Computed values

Crystal; Space group; Case; measured; Functional; Calculated band gap [eV]
VTaCN; No. 157; uniaxially strained by +1.5% along [11-20]; -; r2SCAN; 0.00
ordered Si0.5Ge0.5; No. 156; biaxial ε∥ = +2%, (0001) plane; Si0.5Ge0.5 (alloy, amorphous): optical gap = 1.45 eV (film, hydrogenated a-Si,Ge:H, about 50 at.% Ge, glow discharge, Tauc plot); GW (G0W0 from PBE); 0.63
alpha-PbCsCl3; -; -; -; RPBE; 2.60
ordered AlP0.5As0.25Sb0.25; No. 25; uniaxially strained by +1.5% along [100]; -; PBE+D3(BJ)+SOC; 0.73
Al2YLaO6; No. 123; -; -; LAK; 3.82
ordered MoSSe0.5Te0.5; No. 156; uniaxially strained by +2% along [11-20]; -; LDA; 0.19
cuprite Cu2O; -; -; band gap = 2.17 eV; LDA (VWN); 0.59
Sc3InN4; Pm-3m; -; -; PBE+rVV10L; 0.47
LiInO; No. 123; -; -; rev-vdW-DF2; 0.00
NbN; No. 225; -; band gap = 0 eV (a metal, no gap); revTPSS; 0.00
PtSiCSn; No. 156; biaxial ε∥ = +0.75%, (0001) plane; -; optB88-vdW; 0.00
ZnCaGeSb2; No. 187; -; -; TPSS; 0.00
YKS2; No. 166; -; YKS2 (R-3m): band gap = 4.01 eV (doped, band edge in photoluminescence excitation); PBE; 2.36
NaCl-type NaI; -; biaxial ε∥ = +1.2%, (001) plane; unstrained NaI (Fm-3m): band gap = 5.9 eV (at an uncertain temperature); GW (G0W0 from LDA); 5.62
CdCl2; No. 166; -; band gap = 6.4 eV (single crystal, near-normal-incidence reflectance); HSE06@PBE; 4.71
MgZn4Se5; R3m; -; -; LAK; 2.51
Al3Ga4As7; No. 160; R3m configuration, 43% heteroatomic pairs; -; LAK; 1.72
PdNi; P-6m2; -0.75% biaxial strain in the (10-10) plane; -; PBEsol; 0.00
CuAuK2O4; No. 38; -; -; mBJ; 1.86
Pb2Rh3S2; No. 166; biaxial ε∥ = +2%, (0001) plane; -; PBEsol; 0.00
ordered ZnGe0.5Si0.5N2; No. 4; uniaxially strained by -3% along [100]; -; PBE; 2.51
ordered Ge1.5Si1.5N4; No. 6; -; -; GLLB-SC; 5.20
CdKCl3; No. 221; -; -; PBE0@PBE; 3.74
CrMo5Zr2N8; No. 10; 9 GPa; -; r2SCAN; 0.00
ordered Mg0.25Cd0.25Zn0.5Se; No. 156; -; -; TASK; 2.58
AlYSc2O6; No. 187; 16 GPa; -; HSE06; 5.27
SbB2N3; No. 164; -; -; rev-vdW-DF2; 0.51
cubic perovskite ZrSrO3; -; 5 GPa; -; B3LYP; 5.28
NbScO4; No. 14; -; NbScO4 (P2/c): optical gap = 4.8 eV (from a fit with excitons, not a Tauc plot, at room temperature, by diffuse reflectance, on a powder); SCAN; 2.66
ordered Ga0.75Al0.25As; No. 156; -; Ga0.75Al0.25As (alloy, F-43m): band gap = 1.81 eV (film, 300 K, direct, reflectivity); PBEsol; 0.59
TaFeBa2O6; No. 123; strained +3% in shear between [001] and [110]; -; LDA; 0.00
HfZrTa2S8; P2/m; -; -; LDA; 0.00